## Ru2CrSi (space group R-3m)
SevenNet-l3i5 (machine-learned potential) results
V/N: 13.0 Å³ per atom

## α-gallium(II) telluride, +3% uniaxial strain along [010]
HSEsol results
calculated band gap: 1.31 eV
experiment: unstrained GaTe (C2/m): band gap = 1.66 eV (298 K)

## Cu3O (space group P6322), on the lattice of Cu3N
DFT-PBEsol results
lowest optical phonon frequency at Γ (imaginary shown as negative): 61.44 cm⁻¹

## AlIn3As4 (space group P-43m)
DFT (LDA) results
remark: doubtful: the gap is so narrow that the bands may be crossed or inverted
calculated band gap: 0.03 eV

## Ba2ScSbO6 (space group Fm-3m)
DFT-r2SCAN results
ρ: 6.424 g/cm³
mean NN distance: 2.191 Å
cell parameter a: 8.221 Å
average of the 6 shortest interatomic distances from the Sc site: 2.113 Å
experiment: a = 8.2 Å (powder X-ray diffraction); Ba2ScSbO6 (tetragonal): density = 6.54 g/cm³

## lead monoxide (space group Imm2), +1.6% biaxial strain in the (001) plane, other dimensions held
B1WC results
calculated minimum vertical band gap: 2.516 eV
experiment: unstrained PbO (P4/nmm): smallest direct gap = 2.84 eV (300 K, optical absorption)

## Ca2AsPS6 (space group R3)
DFT (LDA) results
formation enthalpy: -1.03 eV per atom

## MoB2 (space group P63/mmc)
DFT-r2SCAN results
ρ: 7.134 g/cm³
mean NN distance: 1.935 Å
cell parameter a: 3.014 Å
c: 13.91 Å
average of the 10 shortest interatomic distances from the Mo site: 2.337 Å
experiment: MoB2 (phase not stated): density = 7.78 g/cm³ (X-ray density)

## HfW4VN6 (space group P3m1)
PET-OMat-S (machine-learned potential) results
remark: not the ground state
elastic stiffness c44: 114.9 GPa
Poisson's ratio νH in the Hill approximation: 0.397
longitudinal sound velocity vl (polycrystalline): 5.406 km/s
shear sound speed (polycrystalline): 2.239 km/s
elastic Debye temperature θD: 346.9 K

## NbWTiC3 (space group P3m1)
DFT-PBEsol results
mean density of states in a window of roughly ±0.2 eV centred on EF: 0.484 states/eV per atom
shear modulus (VRH average): 60.95 GPa
Young's modulus E in the Hill approximation: 167.2 GPa
elastic stiffness c11: 298.5 GPa
elastic stiffness c12: 176.8 GPa
elastic stiffness c13: 172.9 GPa

## Ag2MgSr3 (space group P4/mmm)
DFT-PBEsol results
bulk elastic modulus: 27 GPa

## Cs2K2Mg4SbP3 (space group I4mm), on the lattice of Cs2K2Mg4SbAs3
evGW0@PBEsol results
calculated minimum vertical band gap: 1.879 eV